PET-MAD-S 1.6+D3(BJ) (machine-learned potential) gives C₃₀H₃₂N₂O₂ (P1̄, triclinic) (pressure: 2 GPa) a volume of 7.6 A^3/atom. In the lab, C30H32N2O2 (P-1) at ambient pressure shows a volume of 9.14 Å³/atom (293 K, diffraction).
DFT (PBEsol) gives the Sc-Ti-Cr compound ScTi₂Cr₃ (P4/mmm, tetragonal) (under biaxial strain of +2.4% in the (001) plane) (remark: doubtful) a volume of 15.4 A^3/atom.
MACE-MPA-0 (machine-learned potential) predicts that Mg3La3NiPd2 (P-62m) (+1% biaxial strain in the (10-10) plane) has a volume of 24.3 A^3/atom.
MACE-MPA-0 (machine-learned potential) predicts that the Ta-W-Nb-Cr compound Ta₂W₆NbCr (Amm2, orthorhombic) has a volume of 16.3 A^3/atom.
mBEEF gives WSTe (F4̄3m, cubic) a volume of 22.4 A^3/atom.
rigid-ion Morse (force field) gives Zn₄Si₃GeO₁₂ (P1̄, triclinic) (pressure: 5 GPa) a volume of 8.6 A^3/atom.
PET-OMat-S (machine-learned potential) predicts that the Mn-Co-Al compound MnCo₂Al (Fm3̄m, cubic) (under biaxial strain of +1.5% in the (001) plane) has a volume of 11.6 A^3/atom.
PET-OMat-S (machine-learned potential) predicts that the Ti-Ta-Mn compound Ti₃TaMn₄ (C2/m, monoclinic) has a volume of 13.6 A^3/atom.
DFT (r2SCAN) gives Ca5Au2 (C2/c) (-3.6% uniaxial strain along [010]) a volume of 31.4 A^3/atom. Experiment gives unstrained Ca5Au2 (C2/c) a volume of 31.50 Å³/atom (diffraction).
DFT (PBEsol) predicts that Pb₂Sn₂GeSTe₄ (Imm2, orthorhombic) (under biaxial strain of -1% in the (001) plane) has a volume of 29.5 A^3/atom.
PET-OMat-S (machine-learned potential) gives Al₂CoIr₂FeZr₂ (P4̄m2, tetragonal) (uniaxially strained by +0.5% along [001]) a volume of 15.1 A^3/atom.
MACE-MPA-0 (machine-learned potential) predicts that the Mg-Ag-In compound Mg₅AgIn (P4/mmm, tetragonal) has a volume of 22.6 A^3/atom.
PET-OMat-S (machine-learned potential) gives Sc4Cu3Pd (Cmmm) a volume of 17.5 A^3/atom.
MS-PBEl gives the zirconium cadmium antimonide ZrCd₂Sb (I4̄m2, tetragonal) a volume of 21.8 A^3/atom.
DFT (r2SCAN) gives the indium gallium aluminum arsenide In₄Ga₂AlAs₇ (C2, monoclinic) (under biaxial strain of +0.8% in the (001) plane) a volume of 26.1 A^3/atom.
SevenNet-0 (machine-learned potential) gives L12 SnNi3 (Pm-3m) a volume of 12.9 A^3/atom. Experimentally, SnNi3 (Pm-3m) has a volume of 13.03 Å³/atom (diffraction).
r2SCAN-L predicts that Pb3S2Te (Immm) has a volume of 29.6 A^3/atom.
DFT (PBEsol) predicts that the Mo-Ag compound Mo₅Ag₃ (C2/m, monoclinic) has a volume of 15.8 A^3/atom.
r2SCAN+D3(BJ) gives ZrS₂Br₂ (C2/m, monoclinic) a volume of 26.3 A^3/atom.
hybrid DFT (HSE06) predicts that pyrochlore Ta₂Ca₂O₇ (uniaxially strained by +1% along [110]) has a volume of 13.0 A^3/atom. Measurements on unstrained Ta2Ca2O7 (Fd-3m) find a volume of 12.67 Å³/atom (diffraction).
WC gives the Sr-Au-Ga compound SrAu₃Ga (I4mm, tetragonal) a volume of 21.4 A^3/atom.
r2SCAN+SOC predicts that ordered MnSn₀.₅Ge₀.₅ (I4mm, tetragonal) (under biaxial strain of +1% in the (001) plane) has a volume of 15.1 A^3/atom.
hybrid DFT (HSE06) predicts that ordered Sr₁.₅Ca₁.₅Ge₅ (C2, monoclinic) has a volume of 24.4 A^3/atom.
CHGNet 0.3.0 (machine-learned potential) predicts that the lanthanum samarium rhodium silicide LaSmRh₄Si₄ (Cmmm, orthorhombic) (under biaxial strain of +0.5% in the (010) plane) has a volume of 17.3 A^3/atom.
DFT (r2SCAN) gives the neodymium cobalt oxide Nd₂CoO₄ (I4/mmm, tetragonal) a volume of 13.3 A^3/atom.
DFT (PBEsol) predicts that GeC (P4̄m2, tetragonal) (remark: doubtful: it relaxed to a cell whose proportions differ from the given one's by over 8%) has a volume of 12.2 A^3/atom.
hybrid DFT (HSE06) gives the Nb-Mn-Al compound NbMnAl (P6₃/mmc, hexagonal) (ferromagnetic) (remark: doubtful) a volume of 16.3 A^3/atom.
DFT (r2SCAN) gives the Mg-Ag-Zn compound MgAg₅Zn₂ (I4/mmm, tetragonal) a volume of 16.6 A^3/atom.
DFT (PBEsol) gives Mg2Sn2HgTe5 (Cm) a volume of 28.2 A^3/atom.
PET-MAD-S 1.6 (machine-learned potential) predicts that kappa-Al₂O₃ has a volume of 9.0 A^3/atom. As measured, Al2O3 (Pna21) has a volume of 8.97 Å³/atom (diffraction).
CHGNet 0.3.0 (machine-learned potential) gives HMnOI (Pmc2₁, orthorhombic) (under biaxial strain of -2% in the (010) plane) a volume of 18.0 A^3/atom.
EAM (force field) predicts that MoPd4Ag (Pmmm) (+1.2% biaxial strain in the (010) plane) has a volume of 15.7 A^3/atom.